Computed values

[HSE06@PBE] Pb1 S1 Se1 Sn1 (No. 38), ε_[100] = +0.8%, uniaxial (remark: doubtful: the step to a band edge, which was taken from another method's bands, may not hold here): calculated band-gap energy = 1.2 eV
[r2SCAN0] Al1 In1 N4 Sc2 (No. 115), (001) in-plane biaxial strain of +1.5% (remark: doubtful: the k-points may have missed a band edge, or a crossing of bands): calculated band-gap energy = 4.0 eV
[HSE06@PBE] cubic InP (No. 216), uniaxially strained by -2.25% along [110], zero transverse strain: calculated band-gap energy = 1.4 eV; vs lab value: unstrained InP (F-43m): band gap 1.34 eV (298 K)
[r2SCAN] K1 La1 O6 Ti1 Zr1 (No. 10), at 1.5 gigapascals: calculated band-gap energy = 2.6 eV
[PBE0@PBE] Ba1 Ca1 O6 Zr2 (No. 123): calculated band-gap energy = 5.8 eV
[HSEsol] Ga2 In1 O6 Sc1 (No. 146), (0001) in-plane biaxial strain of -0.75%: calculated band-gap energy = 4.6 eV
[LDA] Cr2 O3 S3 Y2 (No. 115): calculated band-gap energy = 0.0 eV
[PBE0] Ge1 Si7 (No. 115), (001) in-plane biaxial strain of -2%: calculated band-gap energy = 1.6 eV
[WC] In1 Li1 Pt1 Sn1 (No. 216): calculated band-gap energy = 0.0 eV
[revPBE] Ge4SSe3 (Pmmm): calculated band-gap energy = 0.0 eV; vs lab value: GeS0.25Se0.75 (alloy, Pnma): band gap 1.27 eV (nanostructure, diffuse reflectance)
[PBEsol] As2 Cd1 La1 Li1 (No. 47), at 5 gigapascals: calculated band-gap energy = 0.0 eV
[r2SCAN] C2 Hf1 N2 Ti5 (No. 5): calculated band-gap energy = 0.0 eV
[HSE06+D3(BJ)] Al1 As2 In4 Sb3 (No. 160): calculated band-gap energy = 0.0 eV
[HSE06@PBE] InGa2N3 (I-4m2): calculated band-gap energy = 1.8 eV
[r2SCAN] Al2 N1 P1 (No. 8): calculated band-gap energy = 0.8 eV
[PBEsol] Lu2GaYO6 (P-6m2): calculated band-gap energy = 3.0 eV
[PBE+D3(BJ)] Mo1 Re1 S2 Te2 (No. 187), at 1.5 gigapascals: calculated band-gap energy = 0.0 eV
[HSE06] Ca2ZrTiO6 (I4/m): calculated band-gap energy = 4.5 eV
[GLLB-SC] ZrSnS3Se (P3m1): calculated band-gap energy = 1.2 eV
[r2SCAN] Al3B5As8 (P3m1): calculated band-gap energy = 0.0 eV
[r2SCAN] Sb2RuAlO6 (C2/m): calculated band-gap energy = 0.0 eV
[GFN1-xTB (tight binding)] Mo1 Se2, 2D sheet, in-plane εxx = εyy = +3%: calculated band-gap energy = 0.9 eV
[HSE03] Cd2 S1 Se1 (No. 115): calculated band-gap energy = 1.6 eV
[GW (G₀W₀@PBE)] In1 N2 Sc1 (No. 123), [100], [001] shear strain component = +1.12%: calculated band-gap energy = 1.1 eV
[PBE] SrCaAl2O6 (P4/mmm), at 6 GPa: calculated band-gap energy = 0.0 eV
[LAK] Al1 N1 (No. 225), (110) in-plane biaxial strain of -4.5%: calculated band-gap energy = 4.6 eV; vs lab value: unstrained Al1 N1 (P63mc): band gap 6.28 eV
[HSE06@PBE] Ga1 In1 S2 (No. 164), (0001) in-plane biaxial strain of +1.5%: calculated band-gap energy = 1.5 eV
[GW (G₀W₀@PBE)] marcasite-type OsP2, uniaxially strained by +2% along [100], zero transverse strain: calculated band-gap energy = 0.9 eV; vs lab value: unstrained OsP2 (Pnnm): band gap 1.2 eV (powder, 300 K, optical reflectance)
[AM05] As2 Ga3 In1 Sb2 (No. 156): calculated band-gap energy = 0.0 eV
[GW (G₀W₀@PBEsol)] In1 N3 Sc2 (No. 164): calculated band-gap energy = 2.1 eV
[r2SCAN0] alpha-Si3N4 (P31c), +3% biaxial strain in the (0001) plane: calculated band-gap energy = 6.6 eV; vs lab value: unstrained Si3N4 (P31c): optical gap 5.6 eV (powder, diffuse reflectance edge)
[HSE06] Pb1 S1 Se1 Zn1 (No. 156): calculated band-gap energy = 1.2 eV